DFT results

[PBE+D3] selenium (Se) in P3121, +2% uniaxial deformation along [0001]: theoretical smallest direct gap = 0.444 eV; vs expt.: unstrained Se (P3221): smallest direct gap 1.95 eV (at an unstated temperature)
[DFT-HSE06] ScGe2SbTe5 in P3m1: theoretical smallest direct gap = 0.662 eV
[revPBE+D3] SnSb2Te4, sheet, +1.5% biaxial strain in its plane: theoretical smallest direct gap = 0.883 eV
[DFT-r2SCAN] ordered Hf0.5Zr0.5WN2O2 in Cm: theoretical smallest direct gap = 1.752 eV
[DFT-PBEsol] tantalum pentoxide (Ta2O5) in Pmmn: theoretical smallest direct gap = 2.725 eV; vs expt.: Ta2O5 (Amm2): band gap 4.0 eV (powder, diffuse reflectance)
[PBE0] Sc2YN3 in Immm: theoretical smallest direct gap = 2.307 eV
[HSE06@PBE] ordered In0.5Ga1.5O3 in Cm, -2.4% (100) biaxial strain: theoretical smallest direct gap = 3.516 eV; vs expt.: In0.5Ga1.5O3 (alloy, monoclinic beta-Ga2O3 type (dominant), C2/m): band gap 4.55 eV (film)
[WC] ilmenite-type LiNbO3 in R-3: theoretical smallest direct gap = 3.973 eV; vs expt.: LiNbO3 (R3c): smallest direct gap 4.0 eV (single crystal, 298 K, direct transition)